DFT (PBEsol) run on Ti2TaAl5 (Pmm2) finished: resistivity ρ at 300 K = 18.7 μΩ cm
DFT (r2SCAN) run on ordered KSi0.5Ge0.5H3 (#6) finished: cell volume per atom = 16.5 Å³/atom
DFT (PBEsol) run on PtIrSr2CN (#22) finished: N(E) within ~0.4 eV of EF = 0.322 states/eV per atom, Voigt–Reuss–Hill shear modulus = 49.35 GPa, Young's modulus E in the Hill approximation = 128.4 GPa, highest Gamma-point phonon wavenumber of the calculated cell = 983.5 1/cm, ν (Hill average) = 0.301, longitudinal wave speed cL in a polycrystal = 4.466 km s⁻¹
HSE12s run on ordered ZrVSn0.5Ge0.5 (#74) finished: cell volume per atom = 18.0 Å³/atom
DFT (PBEsol) run on AuKC2 (#131) (remark: without LO-TO splitting) finished: highest-frequency Γ mode without LO–TO splitting = 2007 1/cm; vs experimental value: AuKC2 (P4/mmm): highest zone-centre phonon 1997 cm⁻¹ (powder, Raman)
GW (G0W0@r2SCAN) run on BaTiF6 (R-3m) finished: calculated smallest valence-to-conduction band gap at the same k-point = 8.672 eV
mBEEF run on InNi3Ag2 (#166) finished: N(E) within ~0.2 eV of EF = 0.741 states/eV per atom
SCAN+rVV10 run on AlGa3N3As (#156) finished: cell volume per atom = 13.6 Å³/atom
DFT (PBEsol) run on ordered RuGa0.5Al0.5 (#123), constrained to the Co2GaAl lattice finished: ρab (phonon-limited, 300 K) = 4.893 μΩ cm, phonon-limited electrical resistivity ρc at room temperature = 4.979 μΩ cm, λ = 0.288, mean free path of electrons at room temperature = 11.77 nm
DFT (r2SCAN) run on TiSi2C3 (I-4m2), -0.75% uniaxial strain along [001] finished: average Poisson strain = 0.221 %
TASK run on ordered CdGe0.5Si0.5As2 (#82) finished: me* = 0.08 m_0
DFT (PBEsol) run on Hf2ZrB6 (#191) finished: lowest zone-centre optic mode frequency (negative when imaginary) = 180.7 1/cm, ρab (phonon-limited, 300 K) = 4.537 μΩ cm, phonon-limited electrical resistivity ρc at room temperature = 5.600 μΩ cm, λ = 0.120, mean free path of electrons at room temperature = 48.45 nm